Simulation summary

When MgZn2Se3 in Cm is calculated with r2SCAN, the mean electron mass is 0.15 m_e.
We ran MACE-MPA-0 (machine-learned potential) on α-ThSi2-type LaSi2 and found that its energy of formation is -0.7 eV/atom. Experiment gives it a formation enthalpy of -183 kJ/mol (298 K).
When Sn3As4 in #220 is calculated with HSE06, the energy of formation is 0.1 eV/atom.
We ran HSE06 on ordered YSb0.2P0.8 in #71 and found that its energy of formation is -1.7 eV/atom.
When Sn2Pb3Si3 in #35 (ε_biax = -0.5% in the (001) plane) is calculated with PBEsol, the density of states within about 0.2 eV of the Fermi level is 0.195 states/eV per atom, the energy relative to the unstrained cell is 0.288 meV/atom and the mean in-plane stress, positive in tension is -0.281 GPa.
We ran MS1 on Ni2In-type Fe2Ge (remark: doubtful) and found that its volume is 12 Å³/atom.
We ran PBEsol on Pb3S2Se in #139 (4 GPa) and found that its lowest optical phonon at the zone centre (negative if imaginary) is 31.51 cm⁻¹.
We ran r2SCAN+rVV10 on Sn3S5Te in #156 and found that its volume is 25 Å³/atom.
When AgCd2GaSe4 in #121 is calculated with MACE-MPA-0 (machine-learned potential), the shear modulus (Hill average) is 13.72 GPa, the Young's modulus (Hill average) is 37.13 GPa, the elastic constant C11 is 55.39 GPa, the elastic constant C12 is 37.53 GPa, the elastic constant C13 is 36.48 GPa and the elastic constant C33 is 48.00 GPa.
We ran r2SCAN+rVV10 on Hf3Sn2SSe9 in #156 (remark: without LO-TO splitting) and found that its top optical phonon is 300 cm-1.
When Ca2PdAuP2 in P-6m2 is calculated with MACE-MPA-0 (machine-learned potential), the energy of formation is -1.0 eV/atom.
When Rb2LiIrBr6 in #164 is calculated with PET-OMAD-S (machine-learned potential), the volume is 30 Å³/atom.
We ran HSE06 on BNbO4 in I-4 and found that its density is 2.572 g/cm³, its mean distance to the nearest neighbour is 1.517 Å, its lattice constant a is 5.351 Å, its lattice constant c is 7.562 Å and its mean distance from the Nb site to its 4 nearest neighbours is 1.820 Å. Measurements on BNbO4 (zircon type, I41/amd) find a density of 5.27 g/cm³ (X-ray density).
When MgHfGeO5 in Cmc21 is calculated with r2SCAN, the density is 6.177 g/cm³, the mean distance to the nearest neighbour is 1.914 Å, the lattice constant a is 3.817 Å, the lattice constant b is 10.00 Å, the lattice constant c is 10.01 Å and the mean distance from Ge to its 6 nearest neighbours is 1.933 Å.
When RbKAuSb in #40 is calculated with LDA, the theoretical band gap is 0.9 eV.
When MgAgScTe3 in #8 is calculated with HSE03, the bulk modulus is 38 GPa.
We ran r2SCAN+rVV10 on InTe in #166 (ε_biax = -1.6% in the (0001) plane) and found that its theoretical smallest direct gap is 0.995 eV. Experiment gives unstrained InTe (tetragonal TlSe-type, I4/mcm) a band gap of 0.4 eV (77 K, scanning tunnelling spectroscopy).
When ScFeB2O6 in R-3 is calculated with mTASK (remark: not the ground state), the theoretical band gap is 2.7 eV.
We ran GW (G₀W₀@HSE06) on ordered Ga0.5Al0.5N in #59 (ε_biax = -2% in the (100) plane) and found that its theoretical smallest direct gap is 4.255 eV.
When Ga3Al3Sb4As2 in #156 is calculated with PBEsol, the bulk modulus is 58 GPa.
We ran GLLB-SC on Sc2InGaN4 in #38 (uniaxial strain ε = -1.2% along [100]) and found that its theoretical smallest direct gap is 3.265 eV.
We ran PBEsol on InGa2BAs4 in #25 and found that its volume is 21 Å³/atom.
When In2Ga5N4As3 in #8 is calculated with HSE06, the volume is 17 Å³/atom.
When GeSi2 in #74 is calculated with LDA, the volume is 21 Å³/atom.